Calculations on tetragonal Al2NiMn (I4/mmm) with r²SCAN yield a maximum local moment m_max of 3.03 μB, a magnetization of 0.00 T, an unsigned degree of spin polarisation at EF of 0.00 % and an energy by which FM order is favored over the best competing order of -125 meV per magnetic atom. In experiments on Ni0.5Mn0.5Al (alloy, Pm-3m), the saturation moment per atom is 0.385 μB (4 K, vibrating sample magnetometry).
With a hydrogen-like model (on r2SCAN+rVV10's band mass), we obtain for a H interstitial defect (H(i)) in monoclinic ordered RuSe1.5S0.5 (P2_1) (remark: a hydrogen-like estimate) a donor ionization energy of 0.01 eV and a deepest defect level measured from the nearest band edge of 0.01 eV.
With HSE, we obtain for Ca12Ga11Si12AsN36 (P1) a theoretical bandgap of 3.64 eV.
Calculations on the (100) surface of Sc4C3 (I-43d) with r2SCAN+rVV10 yield an ionization potential (semilocal DFT) of 3.07 eV and an electron affinity (semilocal DFT) of 2.53 eV.
Calculations on monoclinic Zr5Bi5Se16 (Cm) with rev-vdW-DF2 yield a volume of 27.0 Å^3/atom.
Calculations on monoclinic Bi3AsSe3 (P2_1/m) with r2SCAN+rVV10 yield a net magnetic moment μ of 0.00 μB per atom.
With r2SCAN+rVV10, we obtain for orthorhombic ordered In0.5Ga0.5Sb (Pna2_1) a heat of formation of -0.19 eV atom⁻¹.
With r²SCAN, we obtain for triclinic Al7MnAg16SiB7O32 (P1) (remark: the magnetic order is undecided) a maximum local moment m_max of 3.77 μB, a magnetization of 0.08 T and an energy by which FM order is favored over the best competing order of -1 meV per magnetic atom.